Simulation summary

| crystal | space group | case | functional | remark | result | experiment |
|---|---|---|---|---|---|---|
| delafossite AgAlO2 | R-3m | silver-site chromium, 25% Cr doping | HSE06 | - | calculated max. energy gap near E_F 0.607 eV; calculated energy separation between the highest filled and lowest empty states 0.607 eV; M_tot per cell 5 μ_B; highest spin moment of any atom 4.009 μ_B | undoped AgAlO2 (3-layer polytype, R-3m): band gap 3.2 eV (powder, diffuse reflectance) |
| Bi2PdZr6 | P31m | bismuth-site tin, site fraction 1/6 | PBEsol | - | energy of substitution -0.37 eV | - |
| AgAuIn | I4mm | - | HISS | - | calculated E_g 0.00 eV | - |
| HfMn2Pt9 | P4/mmm | neutral Pt vacancy (site 2 of 4), 24-atom cell | BLYP | - | density of states within about 0.4 eV of the Fermi energy 0.684 states/eV per atom; spin polarization near the Fermi level 26.30 %; M_tot per cell 16.56 μ_B; highest spin moment of any atom 3.790 μ_B | - |
| MoSe8TaW2 | P-6m2 | neutral vacant tungsten site, 36-site supercell, all Δμ = 0 relative to the elemental phases | r²SCAN | doubtful: it includes the strain energy of another functional's geometry | formation enthalpy 5.05 eV | - |
| Nb2Ta(001) surface | I4/mmm | 14.8 Å thick | r²SCAN | - | surface energy per unit area 2.41 J/m2 | - |
| Al5Ir4Ta(101) surface | P4/mmm | 8.7 Å thick | PBEsol | - | workfunction 4.32 eV | - |
| NiRhAgCu3 | I4/mmm | - | r²SCAN | - | calculated E_g 0.00 eV | - |
| V5Co | Cmmm | neutral V vacancy (next to 4 Co and 4 V), 36-atom cell, Co-rich | PET-OMat-S (machine-learned potential) | - | formation enthalpy 2.19 eV | - |
| Au2CaPd3(0001) surface | R-3m | 7.0 Å thick | r²SCAN | - | workfunction 3.70 eV | - |
| La2AgAu3Sn4 | P-4m2 | neutral Ag-on-Sn antisite (site 2 of 3), 30-atom cell, from the pure elements | r²SCAN | - | formation enthalpy 0.13 eV | - |
| Cu4Ni3 | I4/mmm | neutral vacant nickel site (next to 8 Cu and 4 Ni), supercell of 35 atoms, under nickel-rich conditions | PBEsol | - | formation enthalpy 1.28 eV | - |
| Al12Mo | Im-3 | aluminum-site niobium, site fraction 1/48 | SevenNet-0 (machine-learned potential) | - | energy of substitution -1.22 eV | - |
| LaPd2Ga | P63/mmc | (10-10) surface, 11.4 Å film | LDA | - | workfunction 3.73 eV | - |
| B6Co4O13 | I-43m | cobalt-site copper, site fraction 1/8 | r2SCAN+rVV10 | not the ground state | M_tot per cell 22 μ_B; highest spin moment of any atom 2.615 μ_B | - |
| ZrWCoSi2 | I-4m2 | - | PBEsol | - | density of states within about 0.2 eV of the Fermi energy 0.859 states/eV per atom; spin polarization near the Fermi level -31.36 %; G_H 53.03 GPa; VRH-averaged elastic modulus E 145.7 GPa; second-order elastic constant C11 230.4 GPa; second-order elastic constant C12 175.3 GPa | - |
| CuLaPdSb2 | P4/nmm | - | r²SCAN | - | a 4.642 Å; unit-cell parameter c 10.40 Å | - |
| Cr4Fe | C2/m | (010) surface, 8.0 Å film | MEAM (force field) | - | surface energy per unit area 2.27 J/m2 | - |
| BC4CuN4 | P-43m | copper-site tantalum, site fraction 1/4 | SCAN+rVV10 | doubtful: it includes the strain energy of another functional's geometry | energy of substitution 1.89 eV | - |
| CuGaPt4 | C2/m | - | r²SCAN | - | separation of the closest pair of atoms 2.624 Å | - |
| In4NP3 | Amm2 | indium-site germanium (next to 4 P), site fraction 1/16 | TM | doubtful: it includes the strain energy of another functional's geometry | energy of substitution -0.55 eV | - |
| YFeF6 | Fm-3m | - | TASK | - | highest spin moment of any atom 4.410 μ_B | - |
| S2SeTeZn4 | I-4 | - | PBEsol+D3(BJ)+U | - | electron band mass 0.15 m_e | - |
| MgSnSr2(110) surface | Fm-3m | 17.0 Å thick | HSE06 | doubtful: it includes the strain energy of another functional's geometry | surface energy per unit area 0.56 J/m2 | - |